Calculations on Ga2In5Sb7 (No. 160) with MACE-MPA-0 (machine-learned potential) yield a formation energy of -0.12 eV/atom.

With LDA, we obtain for GeTi3O8 (No. 149) a computed minimum vertical band gap of 3.497 eV.

With PET-MAD-S 1.6 (machine-learned potential), we obtain for MgCdHg2Te4 (Pmm2) an average volume per atom of 35.0 Å3/atom.

Calculations on Zn2NaKF6 (No. 225) (at 3 GPa) with GGA-PBE yield an average volume per atom of 13.2 Å3/atom.

Calculations on CsRbPb2Br6 (P4/mmm) with GGA-PBEsol yield a hole effective mass mh* harmonically averaged over directions of 0.137 m_0.

With SevenNet-l3i5+D3(BJ) (machine-learned potential), we obtain for BaPbTi2O6 (Imm2) an average volume per atom of 12.8 Å3/atom.

Calculations on Al2SiO5 (No. 63) with SevenNet-l3i5 (machine-learned potential) yield a formation energy of -2.83 eV/atom. Measurements on Al2SiO5 (sillimanite, Pnma) find a formation enthalpy of -623.7 kcal/mol (291 K).

With RPBE, we obtain for RhCu2Al3 (Fmm2) an electronic density of states near the Fermi level (within about 0.2 eV) of 0.387 states/eV per atom.

Calculations on CdF2 (No. 136) (at 2.5 GPa) with PET-OMAD-S+D3(BJ) (machine-learned potential) (remark: without LO-TO splitting) yield an ω_max(Γ) of 484 cm^-1. In experiments on CdF2 (Fm-3m) at ambient pressure, the highest zone-centre phonon is 315 cm⁻¹ (300 K, Raman scattering).

Calculations on Cu3AsSe3S (No. 160) (on the lattice of Cu3TaSe3S) with GGA-PBEsol yield an electronic density of states near the Fermi level (within about 0.2 eV) of 0.553 states/eV per atom.

Calculations on HgMgSe2 (R3m) with r²SCAN yield a computed minimum vertical band gap of 0.635 eV.

With PBE+D3(BJ), we obtain for Bi2Sb2S3Se3 (R3m) (at 1 GPa) an average volume per atom of 25.2 Å3/atom.